Computed values

| compound | space group | case | functional | remark | result | lab value |
|---|---|---|---|---|---|---|
| PbSi6C4Ge3 | R3m | - | DFT-LDA | - | density of states within about 0.4 eV of the Fermi level 0.238 states/eV per atom | - |
| NbWMo$_2$Te$_8$ | P$\bar{6}$m2 | - | rVV10 | - | density of states within about 0.4 eV of the Fermi level 0.286 states/eV per atom | - |
| Cs$_2$HgGeBr$_6$ | P4/mmm | - | DFT (PBEsol) | - | density of states within about 0.4 eV of the Fermi level 0.073 states/eV per atom | - |
| In$_3$Li$_5$O$_4$ | C2/m | external pressure of 5 GPa | DFT (PBE) | - | density of states within about 0.4 eV of the Fermi level 0.122 states/eV per atom | - |
| AgCuO$_4$ | Imma | +2% axial strain along [010] at fixed cross-section | DFT-LDA | - | density of states within about 0.4 eV of the Fermi level 0.774 states/eV per atom; largest spin moment on one atom 0.012 μB | - |
| HfVO$_4$ | I$\bar{4}$m2 | FM | RPBE | doubtful | density of states within about 0.4 eV of the Fermi level 0.435 states/eV per atom; spin polarisation near the Fermi level 97.77 % | - |
| ordered Zr$_{0.5}$Ti$_{0.5}$N | Cmmm | +0.5% biaxial strain parallel to (010) | DFT (r2SCAN) | - | density of states within about 0.4 eV of the Fermi level 0.388 states/eV per atom; energy relative to the unstrained cell 0.772 meV/atom; mean in-plane stress, positive in tension 2.587 GPa | - |
| ordered Ta$_{1.5}$Nb$_{0.5}$S$_5$ | P4mm | - | DFT (PBEsol) | - | density of states within about 0.4 eV of the Fermi level 0.457 states/eV per atom | - |
| Ge$_9$Sn$_2$Si | Cm | - | DFT-LDA | - | density of states within about 0.4 eV of the Fermi level 0.056 states/eV per atom | - |
| HfZr3Mo2N6 | P-3m1 | +0.5% biaxial strain in the (11-20) plane | DFT (PBEsol) | - | density of states within about 0.4 eV of the Fermi level 0.419 states/eV per atom; energy relative to the unstrained cell 0.975 meV/atom; mean in-plane stress, positive in tension 2.932 GPa | - |
| Co$_3$Ni$_4$Sn$_4$ | P3m1 | - | DFT (PBEsol) | - | density of states within about 0.4 eV of the Fermi level 0.964 states/eV per atom; spin polarisation near the Fermi level -2.28 %; largest spin moment on one atom 0.381 μB | - |
| HfV$_3$Si$_8$ | Amm2 | +1.5% [001] uniaxial strain | DFT (PBE) | - | density of states within about 0.4 eV of the Fermi level 0.537 states/eV per atom | - |
| ZrMo$_3$Te$_8$ | Pm | external pressure of 2 GPa | DFT (r2SCAN) | - | density of states within about 0.4 eV of the Fermi level 0.439 states/eV per atom | - |
| Al$_3$B$_5$Sb$_8$ | Pm | - | PBE+D3(BJ) | - | density of states within about 0.4 eV of the Fermi level 0.229 states/eV per atom | - |
| CoPt | P6$_3$/mmc | FM | DFT-LDA | - | density of states within about 0.4 eV of the Fermi level 1.168 states/eV per atom; spin polarisation near the Fermi level -58.50 %; largest spin moment on one atom 1.846 μB | CoPt (P4/mmm): ordered moment = 1.7 μB (powder, for Co, neutron diffraction) |
| rock-salt VO | Fm$\bar{3}$m | - | DFT (r2SCAN) | - | density of states within about 0.4 eV of the Fermi level 0.227 states/eV per atom; largest spin moment on one atom 2.431 μB | - |